Calculated properties

HSE predicts that AlGaS$_{2}$Te (Pmm2, #25) has a calculated E$_{g}$ of 3.20 eV.

r²SCAN predicts that NbAs (I4$_{1}$md, #109) ([110] axis strained uniaxially by -1.5%) has a calculated E$_{g}$ of 0.00 eV. In the lab, unstrained NbAs (I41md) shows a band gap of 0 eV (a metal, no gap).